SevenNet-l3i5 (machine-learned potential) run on Zr3Cu4Si2 (space group P-62m, hexagonal) finished: volume = 15.6 Å³/atom; vs experimental value: volume = 15.55 Å³/atom (diffraction)
PET-OMAD-S (machine-learned potential) run on ordered Hf0.5Zr0.5Si2 (space group Amm2, orthorhombic) finished: formation energy = -0.72 eV/atom
r2SCAN run on ordered Hf0.25Ti0.75N (space group Cmmm, orthorhombic) finished: density of states within about 0.4 eV of the Fermi level = 0.389 states/eV per atom
r²SCAN+rVV10 run on MoSSe (space group P-3m1, trigonal) finished: theoretical band gap = 0.66 eV; vs experimental value: MoSSe (Janus 1H monolayer, P3m1): optical gap = 1.75 eV (monolayer, 77 K, photoluminescence)
PBE run on Pd5CdAs (space group P4/mmm, tetragonal) finished: density of states within about 0.4 eV of the Fermi level = 0.383 states/eV per atom
r2SCAN run on ThBi2 (space group P4/nmm), (100) surface, 4.5 Å film finished: mean distance to the nearest neighbour = 3.121 Å, distance between the film's outermost nuclei = 3.919 Å, shortest distance between two atoms = 3.106 Å
PBEsol+D3(BJ) run on ordered AlAs0.5Sb0.5 (space group R3m, rhombohedral), (11-20) surface plane, 10.5 Å film finished: electron affinity = 4.49 eV
vdW-DF-cx run on AgAl3 (space group C2/m, monoclinic), (001) surface plane, 9.9 Å film (remark: doubtful) finished: density of states within about 0.2 eV of the Fermi level = 0.364 states/eV per atom
PBEsol run on MoAlB MAB phase, (001) surface plane, 6.2 Å film finished: work function = 4.48 eV
MACE-MPA-0 (machine-learned potential) run on FeCoNi2B2 (space group Fmm2) finished: shear modulus (Hill average) = 115.9 GPa, Young's modulus (Hill average) = 300.1 GPa
PBE run on WIrO4 (space group P21/c) finished: lattice constant a = 5.650 Å, lattice constant b = 4.836 Å, lattice constant c = 5.656 Å, density = 10.78 g/cm³, mean distance to the nearest neighbour = 1.972 Å, β of the conventional cell = 118.7 °
r2SCAN run on Cd6TeS3Se2 (space group Cm), neutral Se vacancy (site 2 of 2), 36-atom cell finished: mean outward shift of the defect site's first shell of neighbours = -0.246 Å, largest shift of a host atom = 0.805 Å
HSE06 run on SnPtSe2S2, atomically thin sheet finished: theoretical band gap = 2.10 eV
PBEsol run on ZnGeHfSnO6 (space group R3, rhombohedral) finished: density = 7.319 g/cm³, mean distance to the nearest neighbour = 2.055 Å, lattice constant a = 5.409 Å, lattice constant c = 14.27 Å, mean distance from Sn to its 6 nearest neighbours = 2.082 Å, mean distance from Hf to its 6 nearest neighbours = 2.080 Å
r2SCAN run on pyrite-type NiAs2, (001) surface plane, 8.7 Å film (remark: doubtful: it includes the strain energy of another functional's geometry) finished: surface energy = 0.78 J/m2
PBE run on PdTe2, thin (10-10)-oriented layer, about 11 Å thick, with Cl for the outermost Te finished: mean distance to the nearest neighbour = 2.620 Å, height between the outermost atoms = 9.212 Å, distance from a replaced site to the nearest atom of the rest of the film = 2.533 Å